DFT results

compound; space group; method; atomic volume [Å3/atom]; expt.
C15H11NOS2; P-1; r²SCAN+rVV10; 10.5; -
La5InGa2; I4/mcm; DFT (r2SCAN); 31.5; -
Ba6PtSb2; P-62m; r²SCAN+rVV10; 39.0; -
monoclinic LaPO4; -; DFT (r2SCAN); 12.9; volume = 12.74 Å³/atom (diffraction)
La4Ir6O19; I23; DFT (r2SCAN); 12.8; -
Y2MnRu3; P63/mmc; DFT (r2SCAN); 17.9; -
BiBO3; P2/c; DFT (r2SCAN); 13.0; BiBO3 (P21/c): volume = 13.07 Å³/atom (diffraction)
KTl(CN)4; I4_1/a; DFT (r2SCAN); 20.7; volume = 21.34 Å³/atom (295 K, diffraction)
C6H2Ag2N2O4; P4_3; r²SCAN+rVV10; 10.4; volume = 11.03 Å³/atom (293 K, diffraction)
KSeF6; R-3m; DFT (r2SCAN); 14.8; -
TlPd2S3; R-3m; DFT (r2SCAN); 22.0; -
BaCuPuS3; Cmcm; DFT (r2SCAN); 24.0; -
EuInAs; P4/nmm; r²SCAN+rVV10; 27.4; -
Sc6PS3; P2_1/m; DFT (r2SCAN); 19.3; -
Cs3YU2Te6; C2/m; r²SCAN+rVV10; 40.6; -
BaCa2MgNi; P4/mmm; DFT (r2SCAN); 32.6; -